Li2HgBr4 [P-42m], Ga replacing Hg, 1 in 4 by HSE06 => calculated widest gap near the Fermi level 2.906 eV, calculated gap between filled and empty levels 0.000 eV
PbGe2F6 [C2/m], neutral native Pb interstitial, 36-atom cell by HSE06 => calculated widest gap near the Fermi level 1.547 eV, calculated gap between filled and empty levels 1.208 eV
1T-platinum(IV) sulfide, In replacing Pt, 1 in 9 by HSE06 => calculated widest gap near the Fermi level 1.007 eV, calculated gap between filled and empty levels 0.000 eV; vs measured: undoped PtS2 (P-3m1): band gap = 0.95 eV
2H delafossite silver aluminum oxide by LDA => calculated widest gap near the Fermi level 1.518 eV, calculated gap between filled and empty levels 1.518 eV; vs measured: AgAlO2 (β, cristobalite type): band gap = 2.83 eV
CuGaCl2I2 [P1] by LDA => calculated widest gap near the Fermi level 1.823 eV, calculated gap between filled and empty levels 1.823 eV
barium orthogermanate (Ba2GeO4) [P21/m], neutral Ba-site vacancy (6-fold site), 28-atom cell by HSE06 => calculated widest gap near the Fermi level 5.130 eV, calculated gap between filled and empty levels 5.130 eV
CsRbS2 [Imm2], Se replacing S, 6.25% Se by PBEsol => calculated widest gap near the Fermi level 1.622 eV, calculated gap between filled and empty levels 1.622 eV
Y2CuS2Te2O14 [P-1] by HSE06 (remark: doubtful) => calculated widest gap near the Fermi level 4.122 eV
Mg3Ga2GeO8 [Cm], neutral O-site vacancy (site 4 of 8), 28-atom cell by DSH => calculated widest gap near the Fermi level 4.352 eV, calculated gap between filled and empty levels 4.352 eV
Sr2HfTe4 [Pbam] by vdW-DF2 => calculated widest gap near the Fermi level 0.453 eV, calculated gap between filled and empty levels 0.453 eV
copper(I) tetracyanoborate (CuBC4N4) [P-43m], Hf replacing Cu, 1 in 4 by SCAN+rVV10 => calculated widest gap near the Fermi level 1.730 eV, calculated gap between filled and empty levels 0.000 eV
α-rhombohedral boron, substitutional Be atom (6-fold site), 8.33% Be by WC (remark: doubtful: the moment doesn't fit the electron count, so bands are partly filled on this k-mesh) => calculated widest gap near the Fermi level 0.939 eV, calculated gap between filled and empty levels 0.000 eV; vs measured: undoped B (phase not stated): band gap = 1.55 eV (298 K)
Sr2V2O7 [C2/m], Nb substituting for V, 1 in 6 by HSE06 => calculated widest gap near the Fermi level 5.082 eV, calculated gap between filled and empty levels 5.082 eV; vs measured: undoped Sr2V2O7 (P-1): band gap = 2.97 eV (powder, UV-visible absorption edge)
Rb4CaBr6 [R-3c] by DD-r2SCANH => calculated widest gap near the Fermi level 7.228 eV, calculated gap between filled and empty levels 7.228 eV
ordered inverse spinel magnesium orthotitanate, Au replacing Mg (4-fold site), 1 in 8 by HSE06 => calculated widest gap near the Fermi level 2.170 eV, calculated gap between filled and empty levels 1.365 eV, net spin moment of the cell 1 μB, largest spin moment on one atom 0.536 μB
alpha-SrGeP2O8, As replacing P, 1 in 8 by r2SCAN (remark: doubtful: the cell isn't fully relaxed) => calculated widest gap near the Fermi level 4.983 eV, calculated gap between filled and empty levels 4.983 eV
HfTiSnS6 [P3m1], neutral Sn-on-Ti antisite, 36-atom cell by HSE06+D3(BJ) => calculated widest gap near the Fermi level 0.502 eV, calculated gap between filled and empty levels 0.502 eV
In4Se3S [R3m], neutral In-site vacancy (site 4 of 4), 32-atom cell by HSE06+D3(BJ) (remark: doubtful: the moment doesn't fit the electron count, so bands are partly filled on this k-mesh) => calculated widest gap near the Fermi level 1.054 eV, calculated gap between filled and empty levels 0.000 eV, net spin moment of the cell 0.750 μB, largest spin moment on one atom 0.315 μB
InGa3ScAlN6 [R3], neutral N-site vacancy (next to 3 Ga and 1 In), 24-atom cell by LDA => calculated widest gap near the Fermi level 1.865 eV, calculated gap between filled and empty levels 0.000 eV
LiBaP [P-6m2], La replacing Ba, 1 in 8 by optB88-vdW (remark: doubtful: the moment doesn't fit the electron count, so bands are partly filled on this k-mesh) => calculated widest gap near the Fermi level 0.537 eV, calculated gap between filled and empty levels 0.000 eV
bixbyite indium(III) oxide [Ia-3] by PBEsol+SOC => calculated widest gap near the Fermi level 1.026 eV, calculated gap between filled and empty levels 1.026 eV; vs measured: band gap = 2.93 eV (single crystal, photoelectron spectroscopy)
Sr3CaHf4O12 [Pm], Lu replacing Hf (site 2 of 2), 1 in 8 by PBEsol (remark: doubtful: the moment doesn't fit the electron count, so bands are partly filled on this k-mesh) => calculated widest gap near the Fermi level 4.180 eV, calculated gap between filled and empty levels 0.000 eV
B-niobium(V) oxide, Se replacing Nb, 1 in 8 by r2SCANh => calculated widest gap near the Fermi level 1.987 eV, calculated gap between filled and empty levels 1.231 eV, net spin moment of the cell 1 μB, largest spin moment on one atom 0.152 μB; vs measured: undoped Nb2O5 (U3O8 type): band gap = 3.3 eV
AuCl [I41/amd], I substituting for Cl, 25% I by evGW0@r2SCAN => calculated widest gap near the Fermi level 4.000 eV, calculated gap between filled and empty levels 4.000 eV
Ba3SrNb2O9 [P-3m1], Pt substituting for Nb, 1 in 4 by PBE0 => calculated widest gap near the Fermi level 3.349 eV, calculated gap between filled and empty levels 0.000 eV, net spin moment of the cell 1 μB, largest spin moment on one atom 0.414 μB
RbKPtTe2 [Imm2] by GW (G0W0 from r2SCAN) => calculated widest gap near the Fermi level 1.933 eV, calculated gap between filled and empty levels 1.933 eV
Rb2ZrClBr5 [I4mm] by MS0 => calculated widest gap near the Fermi level 3.220 eV, calculated gap between filled and empty levels 3.220 eV
orthorhombic YTiO3, Mo replacing Ti, 1 in 8 by r2SCAN => calculated widest gap near the Fermi level 0.497 eV, calculated gap between filled and empty levels 0.142 eV; vs measured: undoped YTiO3 (perovskite, Pnma): band gap = 1.0 eV (Mott insulator)
In3AlP3As [Cm], neutral F interstitial, 32-atom cell by HSE06 => calculated widest gap near the Fermi level 1.643 eV, calculated gap between filled and empty levels 0.000 eV
Si8Ge5Sn3 [P3m1], Ga substituting for Si (site 5 of 8), 1 in 24 by HSE06 => calculated widest gap near the Fermi level 0.231 eV, calculated gap between filled and empty levels 0.000 eV
HfSn2S6 [P-3m1], As replacing S (site 1 of 3), 1 in 24 by HSE06+D3(BJ) => calculated widest gap near the Fermi level 0.711 eV, calculated gap between filled and empty levels 0.000 eV, net spin moment of the cell 1 μB, largest spin moment on one atom 0.293 μB
PdSnS [P213], neutral S-site vacancy, 24-atom cell by SCAN0 => calculated widest gap near the Fermi level 0.923 eV, calculated gap between filled and empty levels 0.923 eV